Calculated properties

| formula | symmetry | system | measured | functional | cell volume per atom [Å3/atom] |
|---|---|---|---|---|---|
| δ′-Ti2N | I41/amd | - | volume 12.58 Å³/atom (diffraction) | GFN1-xTB (tight binding) | 12.2 |
| pyrite IrO₂ | - | - | IrO2 (P42/mnm): volume 10.68 Å³/atom (diffraction) | PET-OMat-S (machine-learned potential) | 10.0 |
| rock-salt LaN | - | - | volume 18.50 Å³/atom (diffraction) | r2SCAN | 18.7 |
| Zn₂SiO₄-II | - | - | Zn2SiO4 (R-3): volume 12.46 Å³/atom (diffraction) | SevenNet-l3i5 (machine-learned potential) | 11.8 |
| MoCo₂Cu | No. 139 | - | - | PBEsol | 11.5 |
| CuAlF₄ | No. 215 | at p = 2 GPa | - | LDA | 12.5 |
| TiAg2Al5 | I4/mmm | - | - | MACE-MPA-0 (machine-learned potential) | 16.1 |
| CrNi3S4 | P-43m | - | - | PBEsol | 16.8 |
| IrCu₅ | No. 155 | -1.5% (101̄0) biaxial strain | - | r2SCAN | 11.9 |
| Ca₆W₂N₆O | No. 148 | at p = 3 GPa | - | r2SCAN | 15.8 |
| ordered Mg₀.₅Zn₀.₅Co₂S₄ | No. 216 | -2% (111) biaxial strain | - | HSE06 | 15.7 |
| ZrNb2C2 | Immm | - | - | HSE06 | 13.9 |
| In₃AsSb₂ | No. 164 | P3̄m1 atomic arrangement with 33% mixed pairs | - | r2SCAN | 26.5 |
| LiVC₂O₆ | No. 148 | - | - | PBEsol | 9.1 |
| Si₂GeC₃ | No. 8 | -1.6% (100) biaxial strain | - | r2SCAN | 10.5 |
| Ag2HfSO6 | Fm-3m | - | - | PET-OMat-S+D3(BJ) (machine-learned potential) | 10.6 |